Cd(NH3)2Cl2 (C2/m) by r²SCAN+rVV10 shifted to the HSE06 gap → RI at 589 nm (vibration direction 17° from a) 1.68, refractive index n_b at 589 nm 1.73, n(589 nm) at 18° from c 1.74 [observed: Cd(NH3)2Cl2 (Cmm2): refractive index = 1.705 (at 589 nm, greatest principal value, grain immersion in white light)]
ThCr4Al8 (I4/mmm) by r2SCAN meta-GGA → number of 3p electrons per aluminum atom in filled states 2.2, occupied Al 3p band center relative to the Fermi level -3.71 eV
L12-ordered CuAu3 by r2SCAN meta-GGA → C_abs/V of a small sphere in water (400–700 nm) 29 μm²/μm³, C_abs/V of a small sphere in water (700–1350 nm) 1.1 μm²/μm³
Rb3Np(PO4)2 (P-3m1) by r²SCAN+U → net spin moment 0.00 μB/atom